* silver on a film of 2 MgS atomic layers on (110)-oriented GaAs: our DFT code (r2SCAN) electron barrier height 1.27 eV
* ZnBeTe2 (P-4m2): DFT-HSE06 calculated bandgap 2.53 eV
* Pr2Ir3Ge5 (Ibam), spin-paired calculation: DFT-r2SCAN calculated density 10.86 g/cm3, density of states at the Fermi level 0.346 per eV per atom
* Hf9Pb4C6 (P-3m1): r2SCAN+rVV10 ΔHf -0.84 eV/atom
* CsSr4Pt2Ag2 (Immm): DFT-PBE mean atomic volume 36.0 A^3/atom
* Rh (Fm-3m), (111) surface: DFT-PBE workfunction 5.14 eV [observed: work function 5.46 eV (single crystal, (111) face, recommended value from a review of measurements)]
* Ru: the Ru(0001) surface with 4 Cl added, structure 53eeb2: DFT-r2SCAN E − E_start -2.97 eV
* niobium-doped MoSe2 with a dopant concentration of 10^18 cm⁻³, grown at 1100 °C and anion share 0.7: VASP (PBEsol with hybrid band edges) log10 hole carrier concentration (cm-3) 17.32, acceptor level measured from the valence-band edge 0.147 eV, common logarithm of the solubility per cubic centimeter 20.77, dopant supersaturation -1.34 eV
* NiIn2 (R-3m): DFT-r2SCAN mean atomic volume 19.2 A^3/atom
* palladium deposited at 0.3 monolayers per second on the (100) face of palladium at 390 K and +2% strain: VASP (PBE) terrace migration barrier 0.761 eV, energy barrier for descending a step 0.899 eV, log10(island count per cm2) 13.05, bare seed fraction at 1 ML 29.0 %, atoms embedded in the seed layer by exchange 0.0 %
* Cs4Bi2CdCl12 (R-3m): r2SCAN+rVV10 mean atomic volume 31.8 A^3/atom
* RbScTe2 (R-3m): r2SCAN with spin-orbit coupling spin splitting at the top of the valence band with the r2SCAN meta-GGA 0.000 meV, Rashba parameter at the VBM (r2SCAN) 0.00 eV Å, r2SCAN spin splitting at the conduction band minimum 0.000 meV, Rashba coupling strength αR at the bottom of the conduction band in r2SCAN 0.00 eV Å, valence-band-edge valley splitting calculated with r²SCAN 0.000 meV
* RuMo2Se4 (P-1): r2SCAN+rVV10 mean atomic volume 21.2 A^3/atom
* Rh5AuAl4 (P4/mmm): DFT-r2SCAN calculated density 9.92 g/cm3, cohesion energy 5.41 eV/atom, density of states at the Fermi level 0.309 per eV per atom
* Zr2AsTe2 (R-3m), (0001) surface: DFT-r2SCAN surface energy γ 0.05 J/m^2
* berndtite (tin(IV) sulfide) (P-3m1): optB88-vdW interlayer sliding barrier 2.12 meV Å⁻², interlayer sliding barrier (at the harder gap if there are two) 2.12 meV Å⁻²